{"compound": "rhombohedral AgCa₂LiF₆", "space_group": "No. 146", "method": "AM05", "computed smallest direct gap [eV]": 3.289}
{"compound": "ilmenite-type NaNbO3", "space_group": "R-3", "method": "PBE0", "computed smallest direct gap [eV]": 6.435, "experimental value": "NaNbO3 (Pbcm): smallest direct gap = 4.45 eV (295 K, spectroscopic ellipsometry)"}
{"compound": "monoclinic BiK₂YSeS₃", "space_group": "No. 6", "method": "r2SCAN+rVV10", "computed smallest direct gap [eV]": 2.534}
{"compound": "RbPbI3", "space_group": "I4/mcm", "method": "HSE06", "computed smallest direct gap [eV]": 2.095}
{"compound": "hexagonal bismuth sulfide bromide (BiSBr)", "space_group": "No. 186", "system": "in the unit cell of BiSeBr", "method": "r2SCAN+D3(BJ)", "computed smallest direct gap [eV]": 2.126, "experimental value": "BiSBr (Pnma): smallest direct gap = 2.25 eV (nanostructure, optical absorption)"}
{"compound": "rhombohedral WHfNa₂O₆", "space_group": "No. 148", "method": "TPSSh", "computed smallest direct gap [eV]": 3.287}
{"compound": "orthorhombic NbAlPb₂O₆", "space_group": "No. 25", "method": "r2SCAN+rVV10", "computed smallest direct gap [eV]": 1.873}
{"compound": "rhombohedral ordered AlP₀.₂₅As₀.₇₅", "space_group": "No. 160", "system": "+2% biaxial strain parallel to (0001), zero out-of-plane strain", "method": "PBEsol", "computed smallest direct gap [eV]": 1.690}
{"compound": "tetragonal ordered BeS₀.₅Se₀.₅", "space_group": "No. 122", "system": "ε_[100] = +1.6%, uniaxial", "method": "PBEsol", "computed smallest direct gap [eV]": 2.537}
{"compound": "KInSTe", "space_group": "Cc", "method": "sX-LDA", "computed smallest direct gap [eV]": 2.154}
{"compound": "Sc4Al3GaO12", "space_group": "P-1", "method": "DD-RSH-CAM", "computed smallest direct gap [eV]": 8.551}
{"compound": "TiSiC2", "space_group": "P3m1", "system": "at 6 GPa", "method": "HSE06", "computed smallest direct gap [eV]": 1.683}
{"compound": "tetragonal Ag₂BaO₂", "space_group": "No. 141", "method": "HSE06", "computed smallest direct gap [eV]": 3.060}
{"compound": "Cs2LiSbBr6", "space_group": "Fm-3m", "method": "PBE0", "computed smallest direct gap [eV]": 4.140}
{"compound": "trigonal CdKSbCl₆", "space_group": "No. 149", "system": "(0001) biaxial strain, ε = -2%", "method": "SCAN", "computed smallest direct gap [eV]": 3.738}
{"compound": "trigonal Al₃NPAs", "space_group": "No. 156", "method": "CAM-B3LYP", "computed smallest direct gap [eV]": 3.059}